| formula | space group | system | measured | theory | remark | V/N [Å³ per atom] |
|---|---|---|---|---|---|---|
| Tl3GaAlSb5 | No. 44 | biaxially strained by -1.6% in the (010) plane | - | DFT-PBEsol | - | 32.8 |
| B2 TiRu | Pm-3m | - | volume 14.47 Å³/atom (diffraction) | MACE-MPA-0 (machine-learned potential) | - | 14.6 |
| FeCo2Ga3 | P4/mmm | - | - | DFT-r2SCAN | doubtful: it relaxed to a cell whose proportions differ from the given one's by over 8% | 12.0 |
| C10H4Sb2S2 | No. 14 | - | - | r2SCAN+D3(BJ) | - | 13.7 |
| BaLa2Ir | No. 166 | biaxially strained by +1% in the (0001) plane | - | DFT-HSE06 | - | 42.4 |
| LiCd2InSe4 | No. 121 | - | - | DFT-PBEsol | - | 27.1 |
| C10H8N2S2 | No. 14 | at 6 GPa | C10H8N2S2 (P21/c) at ambient pressure: volume 10.94 Å³/atom (153 K, diffraction) | HSE06+D3 | - | 8.6 |
| La6Co2Mn | No. 162 | - | - | SOGGA | - | 27.8 |